First-principles data

La2AuAgAl6 (Cmm2, #35), lead dopant on an aluminum site (next to 1 Ag and 4 Al), 1 of 18 replaced by PBEsol -> lattice constant a 6.165 Å, lattice constant b 6.188 Å, lattice constant c 10.94 Å, mean distance from the doped site to its 5 nearest neighbours 2.827 Å, change in volume per atom 1.716 %
MoSi2-type Hf2Cu, ε_biaxial = -0.8%, strain plane (001) by PBEsol -> lattice constant a 3.109 Å, lattice constant c 11.13 Å [lab value: unstrained Hf2Cu (MoSi2 type, I4/mmm): a = 3.17, c = 11.133 Å]
C54 TiSi2 by PBEsol -> lattice constant a 4.764 Å, lattice constant b 8.180 Å, lattice constant c 8.522 Å, density 4.161 g/cm³, mean distance to the nearest neighbour 2.528 Å, shortest distance between two atoms 2.521 Å [lab value: a = 4.8, b = 8.268, c = 8.552 Å (diffraction, on the paper's own axes), density = 4.07 g/cm³]
Mg (Fm-3m), Cu substituting for Mg, 1 in 27 by PBEsol -> lattice constant a 4.445 Å, mean distance from the doped site to its 12 nearest neighbours 3.062 Å, change in volume per atom -2.906 %
FeB-type HfSi (Pnma) by PBE -> lattice constant a 6.911 Å, lattice constant b 3.798 Å, lattice constant c 5.253 Å, density 9.951 g/cm³, mean distance to the nearest neighbour 2.594 Å, shortest distance between two atoms 2.476 Å [lab value: a = 6.889, b = 3.772, c = 5.223 Å (diffraction, on the paper's own axes), density = 10.27 g/cm³ (FeB type)]
Sr2HfRuO6 (I4/m) by PBEsol -> lattice constant a 5.614 Å, lattice constant c 8.052 Å, density 7.208 g/cm³, mean distance to the nearest neighbour 2.108 Å, shortest distance between two atoms 1.972 Å
BPS4 (I222, #23), germanium dopant on a phosphorus site, +2.4% equibiaxial strain parallel to (001), Ge doping level 16.7% by rev-vdW-DF2 -> lattice constant a 5.394 Å, lattice constant b 5.733 Å, lattice constant c 8.483 Å, mean distance from the doped site to its 4 nearest neighbours 2.228 Å, change in volume per atom 0.207 %
Sc2AlN3 (P4/mmm, #123), oxygen dopant on a nitrogen site (next to 2 Al and 4 Sc), 1 of 24 replaced by r2SCAN -> lattice constant a 3.096 Å, lattice constant c 13.12 Å, mean distance from the doped site to its 6 nearest neighbours 2.239 Å, change in volume per atom -0.071 %
Ta2O5 (Cmmm, #65), nitrogen dopant on an oxygen site (site 1 of 3), 10% N doping by PBEsol -> lattice constant a 3.839 Å, lattice constant b 13.03 Å, lattice constant c 3.866 Å, mean distance from the doped site to its 2 nearest neighbours 1.995 Å, change in volume per atom -0.360 %
monoclinic Na2CO3 by PBEsol -> lattice constant a 8.851 Å, lattice constant b 5.292 Å, lattice constant c 6.014 Å, β of the conventional cell 102.9 ° [lab value: a = 8.92, b = 5.245, c = 6.05 Å (single crystal, 295 K, single-crystal X-ray diffraction, on the paper's own axes)]
HfZrGe2O8 (I-4, #82), gallium dopant on a germanium site (site 2 of 2), 12.5% Ga doping by r2SCAN -> lattice constant a 4.875 Å, lattice constant c 10.53 Å, mean distance from the doped site to its 4 nearest neighbours 1.857 Å, change in volume per atom 0.498 %
Ga2AlP3 (P3m1, #156) by PBEsol -> lattice constant a 3.841 Å, lattice constant c 18.99 Å